Simulation summary

1. SnSb2O6 (space group R3), +0.5% uniaxial strain along [11-20]: PBE+D3(BJ) (remark: doubtful) hole conductivity effective mass (directional harmonic mean) 2.423 m0
2. Mo₂SrBaO₆ (space group P4/mmm, no. 123), -2.4% biaxial strain in the (001) plane: DFT (PBEsol) atomic volume 12.2 Å³/atom
3. Zn₄Mg₂Se₃Te₃ (space group P3m1, no. 156): RPBE+D3 electron effective mass m* 0.15 m0
4. Al₃GaP₂Sb₂ (space group P4̄m2, no. 115): DFT (PBE) B0 63 GPa
5. CoFe₄ (space group Fmmm, no. 69): MACE-MPA-0 (machine-learned potential) E_f -0.01 eV/atom
6. ReNbS₂Se₂ (space group P6̄m2, no. 187), +2% uniaxial strain along [1-100], other dimensions held: r2SCAN+D3(BJ) electronic DOS in a window of about ±0.2 eV centered on the Fermi energy 0.661 states/eV per atom, ΔE vs. the undeformed cell 3.487 meV/atom, σ_uniaxial (tensile > 0) 2.903 GPa
7. NaFeAs (space group P4/nmm), -1.2% biaxial strain in the (001) plane: DFT (PBEsol) electronic DOS in a window of about ±0.2 eV centered on the Fermi energy 0.520 states/eV per atom, ΔE vs. the undeformed cell 2.151 meV/atom, average in-plane normal stress (+ tensile, − compressive) -1.629 GPa
8. paratellurite (TeO₂), -0.8% biaxial strain in the (001) plane: HSE06@PBE calculated smallest direct gap 4.020 eV; vs experimental value: unstrained TeO2 (alpha-TeO2 (paratellurite), P41212): smallest direct gap 3.79 eV (powder, diffuse reflectance spectroscopy)